DFT results

| Formula | Space group | System | Functional | Remark | Result | measured |
|---|---|---|---|---|---|---|
| Ge4Te3S | - | 2D form, +1.6% biaxial strain in its plane | PBE0@PBE | - | CBM depth below vacuum 2.96 eV | - |
| Fe4SnGe7 | Amm2, no. 38 | -1% biaxial strain in the (100) plane | PBE | - | net spin moment 0.37 μB per atom | - |
| Sr2ZrGeO6 | Amm2, no. 38 | - | PBEsol | - | harmonic mean of the directional hole effective masses 1.457 m₀ | - |
| MgZnO2 | C2/m, no. 12 | at 5 GPa | rigid-ion Morse (force field) | - | V/N 9.0 A^3/atom | - |
| TiCrC | R3m | - | PBEsol | - | V/N 11.1 A^3/atom | - |
| rock-salt TiN | Fm-3m | - | r2SCAN | - | V/N 9.5 A^3/atom | volume 9.51 Å³/atom (diffraction) |
| CoAgRu | I4mm, no. 107 | - | PBEsol | - | average DOS within approximately ±0.2 eV of the Fermi level 1.137 states/eV per atom; average electron speed at the Fermi level 2.784 10⁵ m/s; spin polarisation of the electronic states near the Fermi level -5.20 %; highest spin moment of any atom 0.184 μB | - |
| Ba3Ti2SnO9 | Cmmm, no. 65 | +1.2% uniaxial strain along [100] | r2SCAN | - | maximum distance from Ba to its first-shell neighbors 2.897 Å; average Poisson strain -0.267 % | - |
| NaLiC2 | Imm2 | +2% biaxial strain in the (010) plane | PBE | - | lowest zone-centre optic mode frequency (negative when imaginary) 173.8 cm^-1 | - |
| NaMnSb | P4/nmm | +2% uniaxial strain along [110] | PBEsol | - | computed band-gap energy 0.31 eV | - |
| Cd3Zn2S3Se2 | Cm, no. 8 | - | optB88-vdW | - | electron effective mass m* 0.10 m₀ | - |
| Ni6Ge2P | P-62m | +1% biaxial strain in the (0001) plane | LDA | - | V/N 11.1 A^3/atom | - |
| TiNb3O8 | Immm, no. 71 | at 4 GPa | PET-OMat-S (machine-learned potential) | - | V/N 11.7 A^3/atom | - |
| Li2Ca | Fd-3m, no. 227 | - | r2SCAN | - | V/N 28.6 A^3/atom | volume 28.94 Å³/atom (diffraction) |
| MnCoPdNi | Pmmm, no. 47 | - | PW91 | - | average DOS within approximately ±0.2 eV of the Fermi level 1.082 states/eV per atom; average electron speed at the Fermi level 2.772 10⁵ m/s; spin polarisation of the electronic states near the Fermi level -34.50 %; highest spin moment of any atom 3.401 μB | - |
| PdTe2 | Pa-3, no. 205 | - | PBE | without LO-TO splitting | highest-frequency Γ mode without LO–TO splitting 149 cm^-1 | - |
| RhRu2Al3 | P-3m1 | - | LAK | - | V/N 13.6 A^3/atom | - |
| Zn3InAlO6 | R3m, no. 160 | - | PBEsol | - | unit-cell parameter a 3.253 Å; cell parameter along the c axis 41.37 Å; D_calc 5.700 g/cm3; mean NN distance 1.953 Å; minimum first-shell distance around O 1.878 Å; maximum distance from O to its first-shell neighbors 2.181 Å | - |
| Na2TaNbO6 | R3 | - | HSE06@PBE | - | computed band-gap energy 4.66 eV | - |
| SnGe4Pb | C2, no. 5 | - | PBEsol | - | average DOS within approximately ±0.4 eV of the Fermi level 0.300 states/eV per atom | - |
| ErNi2B2C | I4/mmm, no. 139 | - | PBEsol | - | highest spin moment of any atom 2.543 μB | - |
| In3PAsSb | Cm, no. 8 | - | RPBE | - | computed band-gap energy 0.00 eV | - |
| YSc2AlN4 | Cm | +0.75% biaxial strain in the (100) plane | r2SCAN | - | electron effective mass m* 0.31 m₀ | - |
| ScInO3 | P6_3/mmc, no. 194 | - | mBJ | - | computed band-gap energy 3.90 eV | - |
| MgHgZn2O4 | P3m1 | - | PBEsol+D3(BJ) | - | V/N 12.7 A^3/atom | - |
| Ga2AlN3 | P6_3mc, no. 186 | - | PBE+D3(BJ) | - | computed band-gap energy 2.54 eV | Ga2AlN3 (alloy, P63mc): band gap 4.09 eV (film, photoluminescence peak) |
| Sb4S4BrI3 | Pm, no. 6 | -0.5% uniaxial strain along [001] | PBE+D3(BJ) | - | unit-cell parameter a 8.397 Å; lattice constant b 4.031 Å; cell parameter along the c axis 9.967 Å; D_calc 5.296 g/cm3; mean NN distance 2.696 Å; minimum first-shell distance around S 2.504 Å | - |
| SrRuO3 | I4/mcm | +0.5% biaxial strain in the (110) plane | MACE-MPA-0 (machine-learned potential) | - | ΔE vs. the undeformed cell 0.497 meV atom⁻¹; mean biaxial stress (tension positive) 1.250 GPa | - |
| Mo2Ru3 | P-3m1 | - | PBE | - | average DOS within approximately ±0.2 eV of the Fermi level 1.008 states/eV per atom | - |
| RuRhAl2 | Fm-3m | - | PBEsol | - | average DOS within approximately ±0.2 eV of the Fermi level 0.295 states/eV per atom; average electron speed at the Fermi level 7.784 10⁵ m/s | - |
| HfVTi2O8 | Cmmm, no. 65 | -0.8% uniaxial strain along [100] | PBEsol | - | unit-cell parameter a 6.485 Å; lattice constant b 6.554 Å; cell parameter along the c axis 5.991 Å; D_calc 5.910 g/cm3; mean NN distance 1.940 Å; minimum first-shell distance around O 1.895 Å | - |
| Pb3SSe2 | P-3m1 | - | PBEsol | - | V/N 27.5 A^3/atom | - |